Computed values

GGA-PBE gives europium hexaboride (space group Pm-3m) a spin contribution to the Eu magnetic moment of 6.66 Bohr magnetons.
When KNiF3 (Pm-3m) is measured, the shear modulus is 45.6 GPa (cubic perovskite, 298 K, Hill average of measured single-crystal elastic constants, ultrasonic pulse) and the Poisson's ratio is 0.273 (cubic perovskite, 298 K, Hill average of measured single-crystal elastic constants, ultrasonic pulse). revPBE+D3 predicts that cubic perovskite potassium nickel trifluoride has a G_iso of 39.0 GPa, a polycrystalline Young's modulus E of 99.0 GPa, a Poisson coefficient ν in the isotropic approximation of 0.270, an elastic modulus C11 of 136 GPa, an elastic modulus C12 of 39.9 GPa and an elastic modulus C13 of 39.9 GPa.
As measured, Rb2In2(Te4O10)(TeO3)2 (P-1) has a volume of 17.27 Å³/atom (298 K, diffraction). vdW-DF-cx gives Rb2In2(Te4O10)(TeO3)2 (space group P-1) a cell volume per atom of 17.2 A^3/atom.
In the lab, Bi6Cu3S10I (Pnma) shows a = 17.476, b = 4.008, c = 27.391 Å (296 K, diffraction, on the paper's own axes). HSE06+D3 gives Bi6Cu3S10I (space group Pnma) an a of 17.114 Å, a unit-cell parameter b of 3.936 Å and a lattice parameter c of 26.843 Å.